First-principles data

formula  space group  case  theory  remark  result  measured
orthorhombic WMoTe$_4$  Pmmn  freestanding sheet, 4 ML  rVV10  -  cleaving energy 0.47 J/m2  -
cubic ScIn$_3$N$_4$  Pm$\bar{3}$m  neutral N vacancy defect (next to 4 In and 2 Sc), 32 atoms per supercell, pure elements as reference  DFT-LDA  doubtful: it includes the strain energy of another functional's geometry  defect formation enthalpy ΔH$_f$ 2.15 eV  -
monoclinic AlBN$_2$  Cm  (010) facet, 6.7-Å-thick slab  HSE06@PBE  -  calculated minimum direct energy gap 3.357 eV  -
MnB2  P6/mmm  -  r2SCAN+rVV10  not the ground state  DOS near E$_F$ (about ±0.4 eV) 0.410 states/eV per atom; spin polarization near the Fermi level 37.68 %; largest on-site spin moment 2.744 μ_B  ordered moment = 2.6 μB (powder, for Mn, neutron diffraction)
ZrTiO4  P21/m  (010) surface, 5.4 Å film  DFT (PBEsol)  -  mean distance to the closest neighbouring atom 1.865 Å; film thickness measured between the outermost atomic centers 4.958 Å; shortest interatomic contact 1.793 Å  -
B20 RuGe  -  substitutional As impurity at the Ge site, substituted fraction x = 1/16  PET-OMAD-S (machine-learned potential)  -  substitution energy E$_{sub}$ 0.21 eV  -
orthorhombic Ti$_3$CN$_2$  Immm  -  MACE-MPA-0 (machine-learned potential)  -  formation enthalpy -1.52 eV atom⁻¹  -
monoclinic Mg$_2$SnSiN$_4$  Pc  -  DFT-LDA  -  calculated energy band gap 2.39 eV  -
AlP  -  (110)-oriented film, ~12 Å thick, outermost P replaced by N  HSE06@PBE  -  CBM depth below vacuum 3.95 eV  -
Sr2MnO4  I4/mmm  -  DFT (PBEsol)  -  largest on-site spin moment 2.529 μ_B  ordered moment = 2.42 μB (K2NiF4 type, for Mn, along c, neutron diffraction)
MoRu3  Fm-3m  -  RPBE  doubtful: the cell and its end members may not have kept one structure  ΔE$_{mix}$ vs. Im$\bar{3}$m Mo and Im$\bar{3}$m Ru -47.04 meV atom⁻¹  -
L10 NiFe  P4/mmm  (110) facet, 8.7-Å-thick slab  DFT (PBEsol)  -  mean distance to the closest neighbouring atom 2.439 Å; film thickness measured between the outermost atomic centers 6.960 Å; shortest interatomic contact 2.423 Å  -
IrNiGe2  Pmn21  (100) surface, 7.2 Å film  PW91  -  DOS near E$_F$ (about ±0.4 eV) 0.564 states/eV per atom  -
monoclinic Hf$_3$SSe$_5$  Cm  freestanding sheet, 3 ML  r2SCAN+D3(BJ)  -  cleaving energy 0.36 J/m2  -
hexagonal MoAl$_5$  P6$_3$22  (10$\bar{1}$0) facet, 4.2-Å-thick slab  DFT (PBEsol)  -  γ$_{surf}$ 2.04 J/m2  -
wurtzite InP  -  -  Vashishta (force field)  -  cell volume per atom 25.8 Å³ per atom  InP (F-43m): volume = 25.27 Å³/atom (diffraction)